With r2SCAN meta-GGA, we obtain for the tetragonal CaIrSi$_3$(100) surface (I4mm) a surface formation energy of 1.16 J/m^2.
Calculations on tetragonal La$_2$Pd$_2$Pb (P4/mbm) with r2SCAN meta-GGA yield a volume per atom of 25.3 A^3/atom. Experiment gives it a volume of 24.87 Å³/atom (diffraction).
With PBEsol, we obtain for InP: InP with 1 Be, 1 Mg and 2 H added, and 2 In removed, structure 5a214f an energy relative to the starting structure of -0.59 eV.
Calculations on Mg zeolitic imidazolate framework (position 2: F, positions 4 and 5: H) with PBE-D4 yield a theoretical density of 0.743 g/cc and a largest cavity diameter of 12.2 angstrom.
Calculations on tetragonal BaIrGa (P4/nmm) with r2SCAN+rVV10 yield a theoretical density of 8.46 g/cc, an energy relative to competing phases of 1 meV/atom, a cohesive energy per atom of 4.82 eV per atom and an electronic DOS g(E$_F$) of 0.09 per eV per atom.
Calculations on hexagonal potassium hexafluorogermanate (P6$_3$mc) (site: K2) with r2SCAN+U ΔSCF estimate yield an estimated 5d level depth (E$_C$ − E_5d) of divalent europium of -0.30 eV.
Calculations on PbSi2O5 (Pmn21) with r2SCAN meta-GGA yield a total magnetic moment per atom of 0.00 μB/atom.
Calculations on the γ-gallium(100) surface with r2SCAN meta-GGA yield a surface formation energy of 0.60 J/m^2. Experiment gives Ga (Cmce) a mean surface energy of 0.767 J/m² (283 to 293 K).